DFT results

* Fe4RhPt (space group F-43m), neutral vacant Rh site (Va_Rh), 24-atom cell, from the pure elements: DFT-HSE06 (remark: doubtful: it includes the strain energy of another functional's geometry) formation energy 2.57 eV
* YLu3Cu4C4 (space group I-42m): DFT-HSE06 enthalpy of formation -0.23 eV per atom
* MgLa2N2 (space group I4/mmm): DFT-HSE06 (remark: doubtful: it includes the strain energy of another functional's geometry) enthalpy of formation -1.04 eV per atom
* Rb2CuTaS4 (space group Fddd): DFT-PBEsol mean atomic volume 27.4 Å³ per atom [experiment: volume 28.19 Å³/atom (diffraction)]
* YAgPd6O8 (space group Pm-3), F substituting for O, 1 in 16: DFT-HSE06 (remark: doubtful: it includes the strain energy of another functional's geometry) ΔE_sub 0.16 eV
* La3Au3Al5Ga (space group Cm): DFT-r2SCAN average distance between Ga and its 10 nearest neighbours 2.977 Å, average distance between Al and its 10 nearest neighbours 2.964 Å
* CaMgPd2Si2 (space group P-3m1), Pt on the Pd site (Pt_Pd), 1 in 18: optB86b-vdW DOS within ~0.4 eV of E_F 0.411 states/eV per atom
* KAlC2O6 (space group R-3), neutral vacant Al site (Va_Al), 40-atom cell: DFT-PBEsol total spin moment per cell 3 μB, maximum local spin moment 0.191 μB
* Ni2AuIn2(100) (space group P4/mbm), 3.4 Å film: vdW-DF3-opt2 (remark: doubtful: it includes the strain energy of another functional's geometry) γ_surf 1.43 J/m2
* LiCdPSe4(100) (space group I-4), 15.4 Å film: DFT (LDA) ionization potential 5.92 eV
* vacancy-ordered double perovskite Rb2HfCl6(111) (space group Fm-3m), 11.7 Å film: DFT-HSE06 ionization potential 7.88 eV
* CsSrF3 (space group P4/mbm), neutral Cs antisite on the Sr site (Cs_Sr), 40-atom cell, from the pure elements: DFT-PBEsol formation energy 7.14 eV
* Ba3OS2 (space group P-3m1), neutral vacant O site (Va_O), 24-atom cell: DFT-HSE06 (remark: doubtful: the moment doesn't fit the electron count, so bands are partly filled on this k-mesh) computed largest E_g near the Fermi energy 1.642 eV, computed HOMO-LUMO energy gap ΔE_HL 0.000 eV, total spin moment per cell 1.5 μB, maximum local spin moment 0.029 μB
* W3GeSi5(110) (space group I4mm), 9.1 Å film: DFT-HSE06 DOS within ~0.2 eV of E_F 0.340 states/eV per atom
* TiMoSSe3 (space group P-6m2), V substituting for Ti, 1 in 6: HSE06+D3(BJ) total spin moment per cell 1.095 μB, maximum local spin moment 1.143 μB
* high-pressure clinoenstatite (MgSiO3) (space group C2/c), C substituting for Si, 25% C: HISS computed largest E_g near the Fermi energy 7.584 eV, computed HOMO-LUMO energy gap ΔE_HL 7.584 eV [experiment: undoped MgSiO3 (enstatite, Pbca): band gap 8.8 eV (300 K, normal-incidence specular reflectance)]
* La2Ni2Ga(100) (space group Cmmm), 5.9 Å film: DFT-HSE06 DOS within ~0.2 eV of E_F 0.674 states/eV per atom
* MgHfZn11 (space group P-1), Ga on the Zn site (Ga_Zn) (next to 10 Zn), 1 in 22: DFT-HSE06 DOS within ~0.4 eV of E_F 0.201 states/eV per atom
* AlSiO3 (space group P-31m): DFT-HSE06 computed energy band gap 6.82 eV
* O1-NiO2, Br on the O site (Br_O), 5.56% Br: r2SCAN+rVV10 computed largest E_g near the Fermi energy 0.922 eV, computed HOMO-LUMO energy gap ΔE_HL 0.000 eV
* Sc6As2S(110) (space group C2/m), 14.1 Å film: DFT (LDA) DOS within ~0.2 eV of E_F 1.291 states/eV per atom
* MnRuSe2 (space group P-4m2): rVV10 computed energy band gap 0.00 eV
* ZrSSe (space group P63mc), Cl substituting for S, 1 in 8: r2SCAN+D3(BJ) lattice parameter a 3.722 Å, unit-cell edge length c 12.22 Å, average distance from the dopant site to its 3 nearest neighbors 2.693 Å, volumetric strain based on volume per atom -0.134 %
* ordered BaSe0.5Te0.5 (space group P4/mmm): DFT (LDA) computed largest E_g near the Fermi energy 1.641 eV, computed HOMO-LUMO energy gap ΔE_HL 1.641 eV